DFT results

Q: What does DFT-HSE06 give for Cu2GeSe2S (Imm2)?
A: The calculated energy gap is 0.00 eV.

Q: What does r2SCAN+rVV10 give for KNaAg₄V₂O₈ (P1̄)?
A: The calculated energy gap is 1.69 eV.

Q: What does DFT-HSE06 give for LiMg₃AlTeSe₄ (R3̄m)?
A: The calculated energy gap is 1.56 eV.

Q: What does HSEsol give for La₃MnW₅ReO₂₄ (P1)?
A: The calculated energy gap is 3.56 eV.

Q: What does DFT-HSE06 give for Zn₄(NH₂)(OH)₂F₅ (Pm)?
A: The calculated energy gap is 4.54 eV.

Task: estimate the r2SCAN+rVV10 result for CsSbS₆ (Pmn2₁).
Answer: calculated energy gap 2.05 eV
Experimentally, CsSbS6 (P21/c) has a band gap of 2.25 eV (experimental gap quoted from McCarthy and Kanatzidis).

Task: estimate the DFT-HSE06 result for NaBa₂OsO₆ (Fm3̄m).
Answer: calculated energy gap 1.12 eV

Q: What does DFT-r2SCAN give for iron hemiboride (Fddd)?
A: The calculated energy gap is 0.00 eV.
In experiments on Fe2B (I4/mcm), the band gap is 0 eV (a metal, no gap).